1. alpha-chromium sesquioxide: HSE calculated smallest direct band-gap energy E_g,dir 4.56 eV; vs expt.: Cr2O3 (corundum, R-3c): smallest direct gap = 3.2 eV (film, 300 K, UV-Vis-IR absorption)
2. ZrPrCl7 (space group #2): r²SCAN+rVV10 (remark: 4f levels left out) calculated smallest direct band-gap energy E_g,dir 4.04 eV
3. Fe2W2O9 (space group R-3c): HSE calculated smallest direct band-gap energy E_g,dir 2.98 eV
4. Mg4BAsSe4 (space group #29): r²SCAN+rVV10 calculated smallest direct band-gap energy E_g,dir 0.37 eV
5. zirconium(IV) oxide (space group #189): HSE calculated smallest direct band-gap energy E_g,dir 3.22 eV; vs expt.: ZrO2 (monoclinic, P21/c): smallest direct gap = 5.3 eV (electron energy loss spectroscopy)
6. Li5Co5Fe2Al2O14 (space group P2/m): r²SCAN+U calculated smallest direct band-gap energy E_g,dir 1.43 eV
7. WZnN2 (space group #186): r²SCAN calculated smallest direct band-gap energy E_g,dir 1.46 eV
8. Cs4TeS (space group I-4m2): HSE calculated smallest direct band-gap energy E_g,dir 1.74 eV
9. Ge2ON2 (space group #2): HSE calculated smallest direct band-gap energy E_g,dir 3.15 eV, calculated band gap including spin-orbit coupling 3.08 eV
10. Y2HgS4 (space group I-4m2): HSE calculated smallest direct band-gap energy E_g,dir 1.56 eV
11. anatase titanium(IV) oxide: HSE calculated smallest direct band-gap energy E_g,dir 3.99 eV; vs expt.: smallest direct gap = 3.98 eV (anatase, experiment quoted from earlier work)
12. Ru2Fe2Li2O9 (space group #158): HSE calculated smallest direct band-gap energy E_g,dir 2.16 eV
13. YMo2N5 (space group P21/c): r²SCAN calculated smallest direct band-gap energy E_g,dir 1.78 eV
14. AgCuAl2S4 (space group Pc): HSE calculated smallest direct band-gap energy E_g,dir 3.00 eV
15. WNi2O5 (space group #2): r²SCAN+U calculated smallest direct band-gap energy E_g,dir 2.82 eV
16. Swarts reagent (space group #160): r²SCAN+rVV10 calculated smallest direct band-gap energy E_g,dir 6.04 eV
17. Be3MgO4 (space group #31): HSE calculated smallest direct band-gap energy E_g,dir 7.75 eV, ρ 3.04 g/cm3, energy above the convex hull of competing phases 72 meV/atom
18. CaLiSeI (space group #186): HSE calculated smallest direct band-gap energy E_g,dir 4.53 eV, calculated band gap including spin-orbit coupling 4.00 eV
19. W2O5I2 (space group #12): r²SCANh calculated smallest direct band-gap energy E_g,dir 1.24 eV, calculated band gap including spin-orbit coupling 0.82 eV, ρ 6.36 g/cm3, energy above the convex hull of competing phases 18 meV/atom
20. CoMnO5B (space group #5): r²SCAN+U calculated smallest direct band-gap energy E_g,dir 1.15 eV
21. double perovskite MoCaBa2O6: HSE calculated smallest direct band-gap energy E_g,dir 3.51 eV
22. InYBa3Sb4 (space group #2): r²SCAN calculated smallest direct band-gap energy E_g,dir 0.84 eV
23. BaMgAsF (space group P63mc): HSE calculated smallest direct band-gap energy E_g,dir 2.73 eV, calculated band gap including spin-orbit coupling 2.31 eV
24. Al3In2N5 (space group #4): r²SCAN calculated smallest direct band-gap energy E_g,dir 2.43 eV